Compound  Space group  lab value  Theory  Calculated band gap [eV]
MgPH  Ama2  -  DFT-HSE06  2.87
In2ZrBr6  Fm-3m  -  DFT-HSE06  3.46
rhombohedral BeIr3La2  R-3m, no. 166  -  DFT-PBE  0.00
tetragonal Ca4Li2Si2O9  I-42m, no. 121  -  GW (G0W0@r2SCAN)  6.43
tetragonal TaGaZn2N4  I-42m, no. 121  -  DFT-HSE06  3.49
MgPtSi  Pnma  MgPtSi (phase not stated): band gap = 0 eV (a metal, no gap)  r2SCAN+rVV10  0.00
tetragonal Os2YbP2  I4/mmm, no. 139  -  DFT-r2SCAN  0.00
BiB3O6  Pca21  BiB3O6 (C2): band gap = 4.55 eV (single crystal)  DFT-HSE06  5.39